RuAl2 in I4/mmm by PBEsol+DMFT => maximum long-time d-shell magnetic moment in the paramagnetic phase 0.031 μB, largest instantaneous d-shell moment m_inst 1.382 μB, quasiparticle mass enhancement 1.091
TiMoS4 in R3m, uniaxial strain ε = -2.4% along [1-100] by rVV10 => volume 18.7 A^3/atom
tetragonal PTO, +2% (100) biaxial strain by DFT (r2SCAN) => lowest Γ-point phonon frequency excluding acoustic modes (imaginary reported as negative) 96.73 cm⁻¹, directionally averaged lattice thermal conductivity κL at room temperature 5.048 W m-1 K-1, phonon thermal conductivity κph in the plane normal to c at room temperature 5.896 W m-1 K-1, lattice thermal conductivity κL along c at room temperature 3.352 W m-1 K-1, lattice thermal conductivity (κxx + κyy + κzz)/3 at room temperature with one isotope per element 5.060 W m-1 K-1 [experiment: unstrained PbTiO3 (P4mm): thermal conductivity 5.03 W/(m K) (300 K), thermal conductivity 2 W/(m K) (single crystal)]
In3IrAu2 in P4/mmm, using the Mg3IrAu2 cell parameters by DFT-PBEsol => lowest Γ-point phonon frequency excluding acoustic modes (imaginary reported as negative) 61.81 cm⁻¹
ordered Ta0.25Nb0.75As0.5P0.5 in Cm, -1.2% (001) biaxial strain by DFT-PBEsol => lowest Γ-point phonon frequency excluding acoustic modes (imaginary reported as negative) 136.3 cm⁻¹
SrTiSb in I4/mmm, (110) plane strained biaxially by +1%, remaining dimensions unchanged by DFT (r2SCAN) (remark: without LO-TO splitting) => ω_max(Γ) 216 cm⁻¹
TiNb6Ga in Amm2 by DFT (r2SCAN) => volume 17.5 A^3/atom
RhPtAl2 in I4/mmm by DFT (r2SCAN) => DOS within ~0.2 eV of EF 0.244 states/eV per atom, mean Fermi speed 9.275 10⁵ m/s, free-carrier plasma energy averaged over all directions 6.931 eV, Drude plasma frequency for light polarized in the basal plane 5.391 eV, Drude plasma frequency for light polarized along c 9.273 eV, direction-averaged ρλ 11.25 10⁻¹⁶ Ω m²
YPd2Al in P6_3/mmc, under an applied pressure of 9 GPa by DFT (r2SCAN) (remark: without LO-TO splitting) => ω_max(Γ) 320 cm⁻¹
Nb2AlSiGe in Imm2 by PBEsol+DMFT => maximum long-time d-shell magnetic moment in the paramagnetic phase 0.112 μB, largest instantaneous d-shell moment m_inst 1.743 μB, quasiparticle mass enhancement 1.097
ordered Hg0.5Zn0.5S0.25Se0.75 in R3m by hybrid DFT (HSE06) => computed energy band gap 0.60 eV
ilmenite-type zinc metagermanate in R-3, +3% (11-20) biaxial strain by DFT (r2SCAN) (remark: doubtful: a label or description may not fit the structure that was computed) => volume 10.2 A^3/atom
ordered SrZnGe0.5Sn0.5 in P-6m2 by DFT (r2SCAN) => ρ 5.212 g/cc, average nearest-neighbor distance 2.857 Å, lattice constant a 4.481 Å, cell parameter along the c axis 9.113 Å, ⟨d⟩ from the Sr site to its 12 NNs 3.448 Å
BeZn3Se4 in R3m by SOGGA => computed minimum vertical band gap 1.528 eV
cubic aluminum nitride in F-43m, uniaxial strain ε = -3% along [110] by r2SCAN+rVV10 => computed minimum vertical band gap 4.785 eV [experiment: AlN (F-43m): smallest direct gap 5.93 eV (film, spectroscopic ellipsometry)]
Rb2LiBi in Cmcm, +2% biaxial strain in the (001) plane by DFT-PBEsol => lowest Γ-point phonon frequency excluding acoustic modes (imaginary reported as negative) 40.63 cm⁻¹